* hexagonal Zr2SbP in #194: r²SCAN lattice parameter a 3.845 Å, c-axis length 13.31 Å
* tetragonal PtPd2Ni9 in #123: r²SCAN lattice parameter a 3.614 Å, c-axis length 10.84 Å
* tetragonal SrCa2Zn2 in #127, Cd_Zn, 1 out of 12: r²SCAN lattice parameter a 8.231 Å, c-axis length 4.537 Å, mean distance between the dopant and the closest atom 2.759 Å, relative change in volume per atom 0.938 %
* tetragonal SrMg4Ge3 in #123: r²SCAN lattice parameter a 4.538 Å, c-axis length 8.775 Å
* CV2 in P-3m1, Mg substituting for V, 1 in 18: r²SCAN lattice parameter a 2.891 Å, c-axis length 4.527 Å, ⟨dNN⟩ (dopant site, 3-fold coordination) 2.182 Å, relative change in volume per atom 1.580 %
* Mn5Si3-type Zr5Si3, Cu_Si, 1 out of 12: r²SCAN lattice parameter a 7.988 Å, c-axis length 5.590 Å, ⟨dNN⟩ (dopant site, 11-fold coordination) 2.934 Å, relative change in volume per atom 0.063 %
* stannite Cu2HgSnS4, Cd_Hg, 1 out of 4: r²SCAN lattice parameter a 5.590 Å, c-axis length 10.91 Å, ⟨dNN⟩ (dopant site, 4-fold coordination) 2.549 Å, relative change in volume per atom -0.152 %
* rhombohedral Cd3Zn4S3Te4 in #160: r²SCAN lattice parameter a 4.235 Å, c-axis length 73.48 Å
* NaNb3O8 in Pmmn: HSE06 lattice parameter a 3.771 Å, b-axis lattice constant 8.795 Å, c-axis length 10.32 Å; vs experiment: a = 3.784, b = 8.771, c = 10.16 Å (diffraction, on the paper's own axes)
* tetragonal TiVMo6 in #123, Sn_V, 1 out of 4: r²SCAN lattice parameter a 4.448 Å, c-axis length 6.271 Å, ⟨dNN⟩ (dopant site, 8-fold coordination) 2.795 Å, relative change in volume per atom 1.446 %
* rhombohedral Cs2K2HgSb2 in #166, Ag_Hg, 1 out of 4: r²SCAN lattice parameter a 6.143 Å, c-axis length 32.19 Å, ⟨dNN⟩ (dopant site, 2-fold coordination) 2.628 Å, relative change in volume per atom -0.837 %
* NiWO4 in P2/c, Pt substituting for Ni, 1 in 4: PBEsol lattice parameter a 4.553 Å, b-axis lattice constant 5.636 Å, c-axis length 4.968 Å, ⟨dNN⟩ (dopant site, 6-fold coordination) 2.046 Å, relative change in volume per atom 1.920 %
* orthorhombic Zr3PtN in #63: r²SCAN lattice parameter a 3.362 Å, b-axis lattice constant 11.42 Å, c-axis length 8.918 Å, calculated density 9.365 g/cm³, mean distance to the closest neighbouring atom 2.393 Å, minimum atomic pair distance r_min 2.287 Å
* hexagonal Ti4AuC2As in #187, Li_Au, 1 out of 4: r²SCAN lattice parameter a 3.120 Å, c-axis length 12.89 Å, ⟨dNN⟩ (dopant site, 12-fold coordination) 3.011 Å, relative change in volume per atom 0.142 %
* tetragonal AgCu2Al in #99: r²SCAN lattice parameter a 3.019 Å, c-axis length 5.993 Å, calculated density 7.965 g/cm³, mean distance to the closest neighbouring atom 2.550 Å, minimum atomic pair distance r_min 2.488 Å
* Cu2SnBr6 in R-3: HSE06+D3 lattice parameter a 6.751 Å, c-axis length 19.50 Å, calculated density 4.693 g/cm³, mean distance to the closest neighbouring atom 2.410 Å, average spacing between adjacent layers 6.501 Å
* In2SSe2 in I41md: r²SCAN lattice parameter a 7.487 Å, c-axis length 12.14 Å
* tetragonal TaRh2Zn in #139: r²SCAN lattice parameter a 4.096 Å, c-axis length 6.919 Å, calculated density 12.94 g/cm³, mean distance to the closest neighbouring atom 2.681 Å, minimum atomic pair distance r_min 2.681 Å
* tetragonal Hf8Si in #139, vanadium at the hafnium position (next to 10 Hf and 2 Si), 1 out of 24: r²SCAN lattice parameter a 9.320 Å, c-axis length 4.272 Å, ⟨dNN⟩ (dopant site, 12-fold coordination) 3.026 Å, relative change in volume per atom -1.400 %
* L12 TiRh3, Ru_Ti, 1 out of 8: r²SCAN lattice parameter a 3.822 Å, ⟨dNN⟩ (dopant site, 12-fold coordination) 2.676 Å, relative change in volume per atom -0.215 %
* MgPdAuZn, slab cut parallel to the (110) plane, ~13 Å thick: PBEsol lattice parameter a 4.421 Å, b-axis lattice constant 6.252 Å, mean distance to the closest neighbouring atom 2.665 Å, thickness between the outermost atoms 11.41 Å
* orthorhombic InGa6As3Sb4 in #44: r²SCAN lattice parameter a 4.241 Å, b-axis lattice constant 4.242 Å, c-axis length 41.95 Å
* monoclinic Hf5Zr2C3N4 in #8, Se_N (site 3 of 4), 1 out of 12: r²SCAN lattice parameter a 5.677 Å, b-axis lattice constant 3.278 Å, c-axis length 18.92 Å, ⟨dNN⟩ (dopant site, 6-fold coordination) 2.585 Å, relative change in volume per atom 3.150 %
* orthorhombic Sr2Pt3AgGe4 in #21: r²SCAN lattice parameter a 6.280 Å, b-axis lattice constant 6.306 Å, c-axis length 10.13 Å